{"compound": "AgSO4", "space_group": "P-1", "system": "-3% biaxial strain in the (010) plane", "method": "GGA-PBEsol", "remark": "without LO-TO splitting", "highest Γ-point phonon frequency [cm-1]": 1069, "measured": "unstrained AgSO4 (beta, monoclinic CuSO4-related, P21/c): highest zone-centre phonon = 1184 cm⁻¹ (powder, Raman spectroscopy)"}
{"compound": "K3AuSeS", "space_group": "R3c", "method": "GGA-PBEsol", "theoretical smallest valence-to-conduction band gap at the same k-point [eV]": 2.377}
{"compound": "ZrMoC2", "space_group": "P63/mmc, No. 194", "method": "HSE12+SOC", "theoretical energy band gap [eV]": 0.00}
{"compound": "HfPdIn", "space_group": "P63/mmc, No. 194", "method": "HISS", "theoretical energy band gap [eV]": 0.00}
{"compound": "VMoSSe3", "space_group": "P3m1, No. 156", "system": "constrained to the NbMoSSe3 lattice", "method": "optB88-vdW", "density of states within about 0.2 eV of the Fermi energy [states/eV per atom]": 0.224, "spin polarization near EF [%]": -56.16, "maximum atom-resolved spin moment [μ_B]": 0.915}
{"compound": "gallium mononitride", "system": "(10-10) plane strained biaxially by -2%", "method": "r²SCAN", "strain-induced change in total energy [meV per atom]": 11.73, "average of the two in-plane principal stresses (tension taken as positive) [GPa]": -8.312}
{"compound": "Ba2GaO3Cl", "space_group": "P4/nmm", "method": "DD-RSH-CAM", "theoretical energy band gap [eV]": 4.97}
{"compound": "ordered Ga0.2Al0.8As", "space_group": "Imm2, No. 44", "method": "GGA-PBEsol", "min. optical phonon freq. at Γ (imag. as negative) [cm-1]": 66.71, "average electronic part of the relative permittivity": 10.19, "directionally averaged lattice thermal conductivity κL at 300 K [W/mK]": 37.99, "isotropic average of the lattice thermal conductivity tensor at 300 K in the absence of isotopic disorder [W/mK]": 38.23, "long-wavelength index of refraction (isotropic average)": 3.193}
{"compound": "Pt3Pd2", "space_group": "P-3m1", "method": "HSE", "theoretical energy band gap [eV]": 0.00}
{"compound": "RbBe2F5", "space_group": "C2, No. 5", "method": "TASK", "theoretical energy band gap [eV]": 11.35}
{"compound": "BaY", "space_group": "P-6m2, No. 187", "method": "GGA-PBEsol", "remark": "doubtful", "e-ph resistivity at 300 K (I ∥ ab) [μΩ-cm]": 90.12, "phonon-limited resistivity along the c axis at 300 K [μΩ-cm]": 152.7, "λ": 0.846}
{"compound": "delta′-dititanium nitride", "system": "(001) plane strained biaxially by +2%", "method": "r²SCAN", "(001) out-of-plane strain [%]": -1.209}